DFT results

According to r2SCAN+rVV10, a (001)-oriented Ni2PtF8 surface (C2/m) (4.2 Å film) (remark: not the ground state) has an electron affinity of 5.58 eV.

According to r2SCAN meta-GGA, a (010)-oriented MoPt5 surface (Cmmm) (17.7 Å film) has a surface energy of 1.80 J/m2.

According to DFT-LDA, Y5Sn3 (I4/mcm) has a density of states within about 0.4 eV of the Fermi level of 1.060 states/eV per atom.

At the HSE06 hybrid DFT level, a (10-10)-oriented TaW6 surface (R-3) (6.8 Å film) shows a density of states within about 0.2 eV of the Fermi level of 0.657 states/eV per atom.

At the r2SCAN meta-GGA level, Hf6CN (P312) shows a formation energy of -0.81 eV/atom.

According to r2SCAN meta-GGA, TiCu2Ge (P4/mmm) has a density of states within about 0.4 eV of the Fermi level of 0.542 states/eV per atom.

According to vdW-DF2, a (110)-oriented Rb2TaF2Br4 surface (C2/m) (5.9 Å film) has a work function of 3.63 eV.

At the HSE06 hybrid DFT level, a (100)-oriented Mg3Ru surface (I4/mmm) (10.2 Å film) (remark: doubtful: it includes the strain energy of another functional's geometry) shows a surface energy of 1.07 J/m2.

According to optPBE-vdW, a (11-20)-oriented MgTlO6I surface (P312) (10.4 Å film) has an ionization energy of 7.80 eV.

At the BEEF-vdW level, the (100) surface of TiV3 (P4/nmm) (8.9 Å film) shows a density of states within about 0.2 eV of the Fermi level of 1.336 states/eV per atom.

At the r2SCAN meta-GGA level, Ti_{In} in chalcopyrite copper indium ditelluride (1 in 10) shows a net spin moment of the cell of 1 μB and a largest spin moment on one atom of 0.977 μB.

At the r2SCAN meta-GGA level, Ca4Mg2As2BiSb (Cm) shows a volume of 28.4 Å³/atom.

According to HSE06 hybrid DFT, a (101)-oriented MoCo3Al2 surface (P4/mmm) (5.2 Å film) has a density of states within about 0.2 eV of the Fermi level of 0.293 states/eV per atom.

According to r2SCAN meta-GGA, Re_{Ir} in IrGe4 (P3_121) (1 in 6) has a density of states within about 0.4 eV of the Fermi level of 0.287 states/eV per atom.

According to r2SCAN meta-GGA, V_{Hf}× (site 1 of 3) in Hf2S3 (R-3) (30-atom cell) has a density of states within about 0.4 eV of the Fermi level of 0.329 states/eV per atom.

According to r2SCAN meta-GGA, a neutral Mg vacancy (site 1 of 2) in Mg2HfTiN4 (P2/m) (32-atom cell) has a theoretical widest gap near the Fermi level of 1.099 eV and a theoretical gap between filled and empty levels of 0.000 eV.

At the HISS level, Ca_{Na} in NaLi2LaBi2 (C2/m) (1 in 4) (remark: doubtful) shows a net spin moment of the cell of 0.500 μB and a largest spin moment on one atom of 0.055 μB.

At the HSE06 hybrid DFT level, a film with its surfaces parallel to the (110) planes of Cs2TlVF6 (about 13 Å thick) shows a largest spin moment on one atom of 1.661 μB.

At the SCAN level, Bi_{Zr} in Al4Zr2C5 (R-3m) (1 in 6) shows a density of states within about 0.4 eV of the Fermi level of 0.203 states/eV per atom.

According to EAM (force field), AgAl (P4/mmm) has a volume of 16.7 Å³/atom. In the lab, AgAl (R-3m) shows a volume of 17.18 Å³/atom (diffraction).

According to AM05, a (110)-oriented Sr2Ru3O8 surface (C2/m) (10.8 Å film) has a net magnetic moment of 0.05 μB/atom.

According to r2SCAN meta-GGA, a (001)-oriented Na3NbSe4 surface (I-43m) (7.4 Å film) has an ionization energy of 6.29 eV.

According to DFT-LDA, a (100)-oriented LaAgCuGe2 surface (I-4m2) (6.4 Å film) (remark: doubtful) has a density of states within about 0.2 eV of the Fermi level of 0.523 states/eV per atom.

According to MACE-MPA-0 (machine-learned potential), Zr2FePtAs2 (I-42d) has a formation energy of -0.75 eV/atom.

According to HSE06 hybrid DFT, Pt_{Ir} in Hf2IrAl3 (P6_3/mmc) (1 in 6) (remark: doubtful: it includes the strain energy of another functional's geometry) has a substitution energy of -0.19 eV.

At the OFR2 level, Al_{Pt}× in CaPtPdAl2 (P4/nmm) (40-atom cell) shows a density of states within about 0.4 eV of the Fermi level of 0.472 states/eV per atom.

According to v2-sregTM, Lu5Ge3O (P6_3/mcm) has a density of states within about 0.4 eV of the Fermi level of 0.341 states/eV per atom.

According to r2SCAN+rVV10, Mg substituting for Cu (9-fold site) in KCu3Se2 (C2/m) (1 in 18) has a substitution energy of -0.72 eV.

At the rigid-ion Morse (force field) level, TiSiO4 (P63mc) shows a volume of 20.0 Å³/atom.

According to HSE06 hybrid DFT, CsAuTe (Pmma) has a theoretical band gap of 1.86 eV.

At the DD-PBE0 level, Sb substituting for Mn in Y2ZnMnO6 (C2/m) (1 in 4) shows a theoretical widest gap near the Fermi level of 2.278 eV, a theoretical gap between filled and empty levels of 2.278 eV, a net spin moment of the cell of 10 μB and a largest spin moment on one atom of 3.416 μB.

At the optB88-vdW level, a (110)-oriented TiIrZn2 surface (F-43m) (8.6 Å film) (remark: doubtful: the cells may differ in a second way, such as a distortion that only some of them made, so their differences needn't come from the stated change) shows a density of states within about 0.2 eV of the Fermi level of 0.652 states/eV per atom.